Calculations on Al₂InN₆Sc₃ (space group C2) ([001] axis strained uniaxially by -1%) with DFT (r2SCAN) yield a volume of 11 Å³/atom.
Calculations on 1T-HfSe₂ (space group P-3m1) with r2SCAN+rVV10 yield a volume of 25 Å³/atom.
Calculations on Fe₃Ni₂Pd (space group C2/m) ((001) biaxial strain, ε = +2%) with DFT-PBEsol yield a net magnetic moment of 1.6 μB/atom.
With DFT (LDA), we obtain for ZnSc2O4 (space group Fd-3m) a mean electron effective mass of 0.43 m_e.
With PET-OMat-S (machine-learned potential), we obtain for C₆Ta₅Zr (space group P-3m1) ([11-20] axis strained uniaxially by -1%) a volume of 11 Å³/atom.
Calculations on Ti2NbTaSi4 (space group Pmmm) (-1.6% biaxial strain in the (010) plane) with DFT-PBE yield an energy relative to the unstrained cell of 9.808 meV/atom and a mean in-plane stress, positive in tension of -6.259 GPa.
With BLYP, we obtain for NbSi₆Ta₂ (space group C222) a density of states within about 0.2 eV of the Fermi level of 0.369 states/eV per atom.
With DFT-PBEsol, we obtain for MnFe2Ni (space group C2/m) (+2% biaxial strain in the (001) plane, other dimensions held) (remark: doubtful) a density of states within about 0.2 eV of the Fermi level of 1.472 states/eV per atom, a mean Fermi velocity of 2.388 10⁵ m/s, a spin polarisation near the Fermi level of -11.31 %, a largest spin moment on one atom of 1.774 μB, an energy relative to the unstrained cell of 9.175 meV/atom and a mean in-plane stress, positive in tension of 6.822 GPa.
Calculations on GaS (space group R-3m) with DFT (LDA) yield a volume of 21 Å³/atom. When GaS (P63/mmc) is measured, the volume is 21.57 Å³/atom (diffraction).
Calculations on Hg₃Mg₃S₈Zn₂ (space group C2/m) with DFT-PBE yield a hole mass (harmonic mean over directions) of 0.622 m_e.
With DFT-PBE, we obtain for Li₅O₉P₂V (space group I4/mcm) (+1% (100) biaxial strain, out-of-plane dimension fixed) a mean distance to the nearest neighbour of 1.725 Å, a shortest distance from P to its first shell of neighbours of 1.548 Å and a longest distance from P to its first shell of neighbours of 1.569 Å.
With DFT-PBEsol, we obtain for SiGe (space group P-3m1) (-1.5% uniaxial strain along [0001]) a mean electron effective mass of 0.24 m_e.
With DFT-PBEsol, we obtain for AuNi₂Sn (space group Cmcm) ([100] axis strained uniaxially by -2.4%) a density of states within about 0.2 eV of the Fermi level of 0.538 states/eV per atom, an energy relative to the unstrained cell of 0.885 meV/atom and a uniaxial stress, positive in tension of -0.512 GPa.
With SevenNet-l3i5 (machine-learned potential), we obtain for CaO₆Ru₂Sr (space group Imm2) ([100] axis strained uniaxially by +1.5%) an energy relative to the unstrained cell of 1.272 meV/atom and a uniaxial stress, positive in tension of 2.215 GPa.
Calculations on In4PAs2Sb (space group I-42m) with PET-OMAD-S (machine-learned potential) yield a lowest optical phonon at the zone centre (negative if imaginary) of 49.93 cm⁻¹.
Calculations on FeMoAs2 (space group Pmn21) (-1.5% biaxial strain in the (100) plane) with DFT-PBE yield a density of states within about 0.2 eV of the Fermi level of 0.551 states/eV per atom, a spin polarisation near the Fermi level of -61.48 %, a largest spin moment on one atom of 1.906 μB, an energy relative to the unstrained cell of 5.520 meV/atom and a mean in-plane stress, positive in tension of -3.937 GPa.